Computed values

Pt4SSe7 (P3m1) by HSE06+D3(BJ) -> average DOS within approximately ±0.4 eV of the Fermi level 0.103 states/eV per atom
Rh8Pt (I4/mmm) by HSE06 (remark: doubtful: it includes the strain energy of another functional's geometry) -> heat of formation 0.0 eV/atom
monoclinic intermetallic Pd2Au3Sn2 (C2/m) by r2SCAN -> average DOS within approximately ±0.2 eV of the Fermi level 0.266 states/eV per atom
monoclinic Sc6SiSe3S2 (010) surface (C2/m), 16.8 Å film by r2SCAN -> average DOS within approximately ±0.2 eV of the Fermi level 0.520 states/eV per atom
IrCo2Al4 (R-3m), (0001) surface, 6.5 Å film by r²SCAN+rVV10 -> γ_surf 2.1 J m-2
tetragonal intermetallic CaZnGa3 (100) surface (I4mm), 4.1 Å film by r2SCAN -> average distance from each atom to its closest neighbor 2.679 Å, separation of the film's two opposite outermost atomic planes 2.423 Å, min. internuclear distance 2.566 Å
monoclinic potassium silver cadmium sulfide KAgCdS2 (P2/c) by HSE06 -> computed largest energy gap near the Fermi level 2.865 eV, computed gap between the highest occupied and lowest unoccupied levels 2.865 eV; vs experiment: KAgCdS2 (alloy, P-3m1): band gap 1.92 eV (diffuse reflectance)
monoclinic intermetallic Zr2CoNi (P21/m) by r²SCAN+rVV10 -> heat of formation -0.3 eV/atom
tetragonal CeCr2CSi2 (P4/mmm), neutral point defect V_Ce, 24-atom cell, from the pure elements by r2SCAN -> formation enthalpy 4.7 eV
tetragonal BaLaFeNbO6 (I-4) by r2SCAN -> cell parameter a 5.660 Å, c-axis lattice parameter 8.182 Å
Li2TlAsSe4 (I-42m) by MS-PBEl -> computed Eg 1.1 eV
hexagonal intermetallic Nb2RuAl3 (10-10) surface (P63/mmc), 13.4 Å film by r²SCAN+SOC -> work function 4.1 eV
trigonal ordered Zr0.75Ti0.25Sb0.5As0.5 (P3m1), point defect Ta_Zr (site 2 of 3), 1 in 12 by PBEsol -> energy of substitution 1.9 eV
tetragonal intermetallic Ti4Co (I4/m), point defect Fe_Co, 1 in 5 by MS-PBEl (remark: doubtful: it includes the strain energy of another functional's geometry) -> energy of substitution 0.1 eV
GeBi2Te4 (R-3m), Co substituting for Bi, 1 in 8 by r²SCAN+rVV10 -> energy of substitution 1.5 eV
Y6PdBi2 (P-62m), (10-10) surface, 14.5 Å film by HSE06 -> computed Eg 0.0 eV